[DFT (PBEsol)] ordered W₀.₅Mo₀.₅S₂, freestanding sheet, uniaxially strained in-plane by +2%, normal to a shortest lattice vector, remaining dimensions unchanged: electron effective mass = 0.37 m_e
[DFT (PBE)] Ba2TiSnO6 in P4/mmm, -1% biaxial strain in the (001) plane: strain component in the direction normal to (001) = 0.727 %
[DFT (PBEsol)] monoclinic ordered CuIn₀.₅Ga₀.₅O₂ in C2/m, under an applied pressure of 2.5 GPa (remark: doubtful): directionally averaged hole effective mass (harmonic mean) = 2.745 m_e
[r2SCAN meta-GGA] rutile VO₂ in P4₂/mnm, +0.5% isotropic strain within the (001) plane (remark: doubtful): strain component in the direction normal to (001) = -0.435 %
[PET-OMat-S (machine-learned potential)] trigonal GeSi₃C₃Sn in P3m1: modulus of rigidity (Hill average) = 67.15 GPa, modulus of elasticity (Hill average) = 171.5 GPa, C11 = 220.7 GPa, C12 = 66.63 GPa, C13 = 76.93 GPa, C33 = 278.8 GPa
[DFT (PBE)] NiAs-type MnSe, +2% isotropic strain within the (0001) plane: volume per atom = 20 A^3/atom [experiment: unstrained MnSe (P63mc): volume 24.70 Å³/atom (diffraction)]
[PET-OMat-S (machine-learned potential)] monoclinic Au₂Ni₃Sn₂ in C2/m, under uniaxial strain of -1.5% in the [001] direction: volume per atom = 17 A^3/atom
[DFT (PBEsol)] FeCoB2 in I-4m2, +1% uniaxial strain along [100], other dimensions held: net magnetization = 0.4 μB per atom
[PET-MAD-S 1.6 (machine-learned potential)] tetragonal ordered Nb₀.₄Ta₀.₆ in I4/mmm (remark: without LO-TO splitting): highest phonon wavenumber at q = 0 (without LO–TO splitting) = 167 cm⁻¹
[DFT (PBEsol)] orthorhombic TiSiO₄ in Cmmm, -0.75% isotropic strain within the (010) plane: strain energy per atom = 2.759 meV per atom, average of the two in-plane principal stresses (tension taken as positive) = -6.027 GPa
[MACE-MPA-0 (machine-learned potential)] TaNbAsP in Pmm2, -0.75% biaxial strain in the (001) plane: strain energy per atom = 2.281 meV per atom, average of the two in-plane principal stresses (tension taken as positive) = -2.971 GPa
[PET-OMat-S (machine-learned potential)] monoclinic InGaS₃ in C2/m: volume per atom = 23 A^3/atom
[rev-vdW-DF2] Pd2Se3S in P21: ΔH_f = -0.3 eV/atom
[HSE06@PBE] hexagonal LaKO₂ in P6₃/mmc, under an applied pressure of 1.5 GPa: calculated minimum direct energy gap = 2.818 eV
[r2SCAN meta-GGA] Pd6GeSi2 in P-6 (remark: doubtful: it includes the strain energy of another functional's geometry): ΔH_f = -0.6 eV/atom
[PBE+U] orthorhombic Ba₂NdFe₃O₇ in Fmmm: ΔH_f = -2.5 eV/atom